First-principles data

Within HSE06+D3, Co2Si (Pnma, no. 62) is found to have a volume of 10.4 Å³ per atom. As measured, Co2Si (Pnma) has a volume of 10.89 Å³/atom (diffraction).
Within HSE06, RuIn3 (P42/mnm, no. 136) is found to have a lattice constant a of 7.008 Å and a lattice constant c of 7.269 Å. In experiments on it, a = 6.995, c = 7.236 Å (powder X-ray diffraction).
AlB2-type HfB2 was studied in SCAN, where its lattice constant a equals 3.120 Å and its lattice constant c equals 3.481 Å. Measurements on HfB2 (P6/mmm) find a = 3.142, c = 3.477 Å (AlB2 type).
Within PBE0, cubic perovskite TlMnCl3 is found to have a volume of 25.7 Å³ per atom.
Within OFR2, argyrodite-type Ag7AsS6 is found to have a volume of 20.1 Å³ per atom. When it is measured, the volume is 20.52 Å³/atom (diffraction).
Within HSE06, vacancy-ordered double perovskite Cs2SnBr6 (Fm-3m, no. 225) is found to have a calculated band gap of 2.75 eV.
Within HSE06+D3, ErVO4 (I41/amd) (remark: 4f levels left out) is found to have a calculated band gap of 4.60 eV.
chalcopyrite MnGeAs2 (geometry: r2SCAN) was studied in PBE0, where its calculated band gap equals 2.31 eV.